Simulation summary

- AlCu2InSe4(100) slab (I-42m, No. 121), 5.7 Å thin film: HSE06 theoretical smallest direct gap 1.765 eV
- Mn3Nb2Pd (P6_3/mmc, No. 194), Ag dopant on a Pd site (AgPd), 1 out of 6: r²SCAN+rVV10+SOC (remark: doubtful: the average over energy may be far from the value at the Fermi level itself, and can even change the other way) density of states within about 0.4 eV of the Fermi level 0.867 states/eV per atom
- double perovskite Sr2AlTaO6 (Fm-3m), Ba substituting for Sr, 1 in 8: PBEsol substitution energy 0.30 eV
- BaHfWN4 (P21/m), (100) surface, 10.8 Å film: HSE12 ionization energy 5.54 eV
- Hf2ZrS5Te (P1): rev-vdW-DF2 formation energy -1.56 eV/atom
- AsClTe (P6_3mc, No. 186), nanosheet, number of layers: 1: r²SCAN+D3(BJ) (remark: doubtful) ionization energy 7.26 eV
- Al3Ir2NiTi3 (P-62m, No. 189), neutral Al antisite on the Ti site (AlTi), periodic cell with 27 atoms: OFR2 (remark: doubtful: the average over energy may be far from the value at the Fermi level itself, and can even change the other way) density of states within about 0.4 eV of the Fermi level 0.450 states/eV per atom
- Br4ClITi2 (Pm, No. 6): PET-OMat-S (machine-learned potential) (remark: doubtful: it includes the strain energy of another functional's geometry) energy of mixing from TiBr2I and TiBr2Cl in the Ama2 structure 3.253 meV/atom
- Au2F8Mg (C2/m, No. 12): PET-MAD-S 1.6+D3(BJ) (machine-learned potential) volume 13.4 Å³/atom; vs measured: Au2F8Mg (P21/c): volume 14.02 Å³/atom (diffraction)
- HfNbWC3 (P3m1): PBEsol elastic constant C33 540.9 GPa, elastic constant C44 249.2 GPa, Poisson's ratio (Hill average) 0.232, longitudinal speed of sound in a polycrystal 6.954 km/s, transverse speed of sound in a polycrystal 4.106 km/s, elastic Debye temperature 607.7 K
- Au3InMg2Y3 (Amm2, No. 38): HSE06 (remark: doubtful: it includes the strain energy of another functional's geometry) formation energy -0.78 eV/atom
- CsKMg2Sb2 (P4mm, No. 99), neutral interstitial Cs (Cs(i)), 24-atom cell, chemical potentials of the pure elements: r²SCAN formation energy 2.34 eV
- GaPdSrZn (R3m, No. 160): HSE06 density of states within about 0.4 eV of the Fermi level 0.365 states/eV per atom
- BaCd2Cr4O16Sr (P-4m2, No. 115): r²SCAN+rVV10 (remark: doubtful: the cell and its end members may not have kept one structure) energy of mixing from SrCdCr2O8 and BaCdCr2O8 in the I-4m2 structure 3.790 meV/atom
- BaGa2Ge2 (P-3m1), (10-11) surface, 6.7 Å film: PBEsol density of states within about 0.2 eV of the Fermi level 0.136 states/eV per atom
- As6Ga5In (P-4m2, No. 115): PBEsol lattice constant a 4.051 Å, lattice constant c 17.20 Å
- hexagonal GaO3Y (P6_3cm, No. 185): evGW0@r²SCAN theoretical widest gap near the Fermi level 5.189 eV, theoretical gap between filled and empty levels 5.189 eV
- C5Hf4MoNNb (P1, No. 1): AM05 (remark: doubtful: it includes the strain energy of another functional's geometry) energy of mixing from Hf4NbMoN6 and Hf4NbMoC6 in the Amm2 structure 2.254 meV/atom
- KSe (P-62m), substitutional Rb impurity at the K site (site 1 of 2), 1 of 18 replaced: r²SCAN theoretical widest gap near the Fermi level 1.065 eV, theoretical gap between filled and empty levels 1.065 eV
- Ir3Sn (P4/mmm): PET-OMat-S (machine-learned potential) volume 15.9 Å³/atom
- Bi2O4Sr (C2/m, No. 12), H dopant on an O site (HO) (site 3 of 4), 1 out of 16: r²SCAN+D3(BJ) lattice constant a 19.07 Å, lattice constant b 4.395 Å, lattice constant c 5.913 Å, mean distance from the doped site to its nearest neighbour 1.875 Å, change in volume per atom -1.555 %
- beta-BiCsS2: PBEsol lattice constant a 7.849 Å, lattice constant b 9.364 Å, lattice constant c 7.330 Å
- AsGaPt5 (P4/mmm, No. 123), neutral interstitial H atom (H(i)), 28-atom cell, chemical potentials of the pure elements: PBEsol formation energy 1.78 eV
- IrLa2Pd3Sn4 (P-4m2, No. 115), neutral vacancy on the La sublattice (VLa), periodic cell with 30 atoms: PBEsol mean outward shift of the defect site's first shell of neighbours 0.001 Å, largest shift of a host atom 0.152 Å